Simulation summary

WC gives bcc strontium a volume per atom of 49 A^3/atom. As measured, Sr (Fm-3m) has a volume of 56.32 Å³/atom (diffraction).
rev-vdW-DF2 gives AgCuAl$_{2}$ [P2/m, No. 10] (+2.4% biaxial strain in the (001) plane) a volume per atom of 15 A^3/atom.
PBEsol gives ordered Ta$_{0.25}$Nb$_{0.75}$Sb [Pmm2, No. 25] a volume per atom of 21 A^3/atom.
SevenNet-0 (machine-learned potential) predicts that GeO2 [C2221] has a volume per atom of 17 A^3/atom. In the lab, GeO2 (P42/mnm) shows a volume of 9.26 Å³/atom (diffraction).
rev-vdW-DF2 gives Ta2W2Se5Te3 [P3m1] (+1.5% biaxial strain in the (0001) plane) a volume per atom of 24 A^3/atom.
PET-OMat-S (machine-learned potential) gives ordered Sc$_{0.875}$Al$_{0.125}$N [P2/m, No. 10] a volume per atom of 11 A^3/atom.
PBEsol+D3(BJ) gives gray arsenic [R$\bar{3}$m, No. 166] a volume per atom of 20 A^3/atom. As measured, it has a volume of 21.52 Å³/atom (299 K, diffraction).
PET-OMat-S (machine-learned potential) gives Ir$_{2}$Ni$_{6}$TiSi$_{3}$ [Pm, No. 6] a volume per atom of 12 A^3/atom.
r²SCAN predicts that 8H-zinc sulfide has a volume per atom of 20 A^3/atom. Measurements on it find a volume of 19.71 Å³/atom (8-layer polytype, diffraction).
SevenNet-l3i5 (machine-learned potential) predicts that Pb$_{2}$HfSnO$_{6}$ [P4/mmm, No. 123] (at 5 GPa) has a volume per atom of 14 A^3/atom.
PBEsol predicts that InAlO$_{3}$ [R3c, No. 161] has a volume per atom of 10 A^3/atom.
PET-OMat-S (machine-learned potential) gives Sc2Pt8AlSb [R3m] (at 3 GPa) a volume per atom of 18 A^3/atom.